[r²SCAN] CdFeO3 (space group Pnma): volume = 10.4 Å³/atom
[r²SCAN+rVV10] BiSb2 (space group P-3m1): volume = 32.4 Å³/atom
[r²SCAN+D4] Bi₂SeS₂ (space group R-3m, No. 166): volume = 27.4 Å³/atom
[r²SCAN] Y3Ga4 (space group Immm): volume = 22.6 Å³/atom
[r²SCAN+U] Ba2MnO3 (space group C2/c): volume = 17.8 Å³/atom; vs expt.: Ba2MnO3 (Cc): volume 17.88 Å³/atom (diffraction)
[r²SCAN+rVV10] delafossite LaCuO₂ (space group R-3m, No. 166): volume = 17.9 Å³/atom; vs expt.: volume 18.10 Å³/atom (diffraction)
[r²SCAN+rVV10] BaSr₂I₆ (space group C2/c, No. 15): volume = 45.2 Å³/atom
[r²SCAN] Ba₃Er₂O₅Cl₂ (space group I4/mmm, No. 139): volume = 19.9 Å³/atom
[HSE06] BiSc7In24S48 (space group R3): volume = 22.1 Å³/atom
[r²SCAN] AuBe4Cd3Sn8P16 (space group I-4): volume = 22.3 Å³/atom
[r²SCAN+U] CaCo2O4 (space group Pmmn): volume = 10.7 Å³/atom
[r²SCAN] MgHfN₂ (space group I4₁/amd, No. 141): volume = 11.2 Å³/atom